We ran r2SCAN+U shifted to the HSE06 gap on Ba4CaU3O12 in C2/m and found that its n(0) is 2.03, its high-frequency dielectric constant is 4.14, its n at 589 nm is 2.11, its static electronic birefringence is 0.054, its birefringence (λ = 589 nm) is 0.054 and its lowest photon energy with direct absorption coefficient α_dir ≥ 1 μm⁻¹ is 1.81 eV.

We ran r2SCAN+rVV10 shifted to the HSE06 gap on the scandium vanadium telluride Sc2VTe4 in Cm and found that its n(0) is 3.47, its high-frequency dielectric constant is 12.1, its n at 589 nm is 3.54, its static electronic birefringence is 0.206, its birefringence (λ = 589 nm) is 0.569 and its lowest photon energy with direct absorption coefficient α_dir ≥ 1 μm⁻¹ is 1.00 eV.

When Cd1 Ga1 S1 Sb1 in R3m is calculated with r2SCAN+rVV10 shifted to the HSE06 gap, the n(0) is 2.95, the high-frequency dielectric constant is 8.69, the n at 589 nm is 3.35, the static electronic birefringence is 0.186, the birefringence (λ = 589 nm) is 0.199 and the lowest photon energy with direct absorption coefficient α_dir ≥ 1 μm⁻¹ is 1.70 eV.

When Ba3Sr3As2P4 in P-62m is calculated with r2SCAN+rVV10 shifted to the HSE06 gap, the n(0) is 2.66, the high-frequency dielectric constant is 7.09, the n at 589 nm is 3.32, the static electronic birefringence is 0.472, the birefringence (λ = 589 nm) is 1.184 and the lowest photon energy with direct absorption coefficient α_dir ≥ 1 μm⁻¹ is 1.80 eV.

We ran r2SCAN+rVV10 shifted to the HSE06 gap on Cl4 I2 Rb2 Th1 in I4/mmm and found that its n(0) is 1.79, its high-frequency dielectric constant is 3.20, its n at 589 nm is 1.83, its static electronic birefringence is 0.057, its birefringence (λ = 589 nm) is 0.069 and its Abbe number is 29.

We ran r2SCAN shifted to the HSE06 gap on O2 Si1 in C2/m and found that its n(0) is 1.36, its high-frequency dielectric constant is 1.84, its n at 589 nm is 1.36, its static electronic birefringence is 0.001, its birefringence (λ = 589 nm) is 0.001 and its Abbe number is 87. In the lab, O2 Si1 (amorphous) shows an electronic permittivity of 2.1. In the lab, O2 Si1 (quartz, P3121) shows a refractive index of 1.553 (at 589.3 nm, 293 K) and a size of the birefringence of 0.00911 (single crystal, at 589 nm).

When the strontium lead uranium sulfide SrPb2US6 in R3 is calculated with r2SCAN shifted to the HSE06 gap + SOC, the n(0) is 2.71, the high-frequency dielectric constant is 7.35, the n at 589 nm is 3.17, the static electronic birefringence is 0.118, the birefringence (λ = 589 nm) is 0.332 and the lowest photon energy with direct absorption coefficient α_dir ≥ 1 μm⁻¹ is 1.90 eV.

When the copper mercury iodide Cu2HgI4 in P-42m is calculated with r2SCAN+rVV10 shifted to the HSE06 gap, the n(0) is 2.44, the high-frequency dielectric constant is 5.97, the n at 589 nm is 2.69, the static electronic birefringence is 0.033, the birefringence (λ = 589 nm) is 0.082 and the lowest photon energy with direct absorption coefficient α_dir ≥ 1 μm⁻¹ is 1.50 eV. As measured, Cu2HgI4 (I-42m) has a refractive index of 2.168 (film, at 1064 nm).